* ordered TiSi0.5Ge1.5(100) slab (C2), 4.3 Å thick film: LDA electronic density of states near the Fermi level (within about 0.2 eV) 0.722 states/eV per atom
* B20 iron monosilicide(001) slab, 15.6 Å thick film: PBE (remark: doubtful) work function Φ 4.56 eV
* Zn4Se2TeS (I-42m), (100) surface, 11.4 Å film: PBEsol E_surf 0.86 J/m²
* Sn2Hf2Se3S5 (Cm), atomically thin sheet, 2L: PBE (remark: doubtful) work function Φ 6.43 eV
* elpasolite cesium sodium lanthanum chloride (Fm-3m), strontium-on-sodium substitution, 1 in every 4 substituted: PBEsol (remark: doubtful: the moment doesn't fit the electron count, so bands are partly filled on this k-mesh) net magnetic moment of the simulation cell (spin only) 0.785 μB, maximum atom-resolved spin moment 0.105 μB
* AlGa2N3 (Cm), neutral native aluminum interstitial, 36-atom host supercell: PBEsol net magnetic moment of the simulation cell (spin only) 0.999 μB, maximum atom-resolved spin moment 0.210 μB
* MnP-type chromium monophosphide(010) slab (Pnma), 7.5 Å thick film: PBE (remark: doubtful: it includes the strain energy of another functional's geometry) E_surf 2.12 J/m²
* ScAlIn2O6 (R3): MACE-MPA-0+D3(BJ) (machine-learned potential) cell volume per atom 11.4 Å³/atom
* CaSi (calcium monosilicide), (001)-oriented film, t ≈ 8 Å, outermost Ca atoms replaced with Sr: PBE average nearest-neighbor distance 2.754 Å, vertical height h between the lowest and highest atoms 6.649 Å, separation between a replacement atom and the closest atom in the rest of the thin film 3.162 Å
* Ni11Ge2Te4 (P4mm): LDA electronic density of states near the Fermi level (within about 0.4 eV) 0.667 states/eV per atom
* orthorhombic PtSi (Pnma): PBE cell volume per atom 15.4 Å³/atom [expt.: volume = 14.79 Å³/atom (diffraction)]
* GaP (gallium(III) phosphide), (110) surface plane, 9.7 Å thick film: HSE06 electron affinity 4.09 eV [expt.: electron affinity = 3.45 eV (single crystal, (110) face, cleaved surface, approximate preliminary value, photoemission)]
* In2CTe (R3m), Zn substituting for In (3-fold site), 25% Zn: PBE electronic density of states near the Fermi level (within about 0.4 eV) 0.260 states/eV per atom
* ordered Sc0.5Ga0.5N (P4/mmm): r2SCAN energy relative to the composition-weighted average of ScN and GaN in their Fm-3m forms 99.30 meV/atom
* BaCl2, (10-10) film, about 14 Å thick: r2SCAN electron affinity 1.94 eV
* GeSc2Te4 (I-4m2): SCAN calculated VBM–CBM gap 0.47 eV
* ZrO2 (Pca21): PBE0@PBE calculated VBM–CBM gap 6.57 eV [expt.: ZrO2 (phase not stated): band gap = 5.8 eV]
* BAlNP (R3m), O substituting for N, 1 in 7: PBE+D3(BJ) calculated maximum gap around the Fermi energy 0.627 eV, calculated gap between the highest occupied and lowest unoccupied levels 0.000 eV
* CuNi3Zn4 (I4/mmm): PET-OMat-S (machine-learned potential) bulk elastic modulus 140 GPa
* Ba2YNbO6 (BYNO) (Fm-3m), (110) surface plane, 12.0 Å thick film: PBE calculated smallest valence-to-conduction band gap at the same k-point 2.495 eV [expt.: bulk Ba2YNbO6 (Fm-3m): band gap = 3.8 eV (powder, diffuse reflectance)]
* ordered In0.75Ga0.25N (P3m1), sulfur-on-nitrogen substitution (site 4 of 4), 1 in every 16 substituted: PBEsol substitutional energy 0.24 eV
* AlGaInP3(010) slab (Cm), 8.0 Å thick film: PBE0@PBE ionization energy 6.28 eV
* ScInAl2N4 (P3m1), (11-20) surface, 8.3 Å film: LDA ionization energy 5.09 eV
* ordered InSe0.5S0.5 (R3m), atomically thin sheet, 2L: PBE+D3(BJ) (remark: doubtful) ionization energy 6.05 eV